Experimentally, CdP4 (P21/c) has a band gap of 0.91 eV.
Q: What does HSE06 give for CdP4 (P21/c) (on the r2SCAN structure)?
A: The calculated band gap is 1.04 eV.

Task: estimate the vdW-DF-cx result for EuF2 (Fm-3m).
Answer: calculated band gap 0.00 eV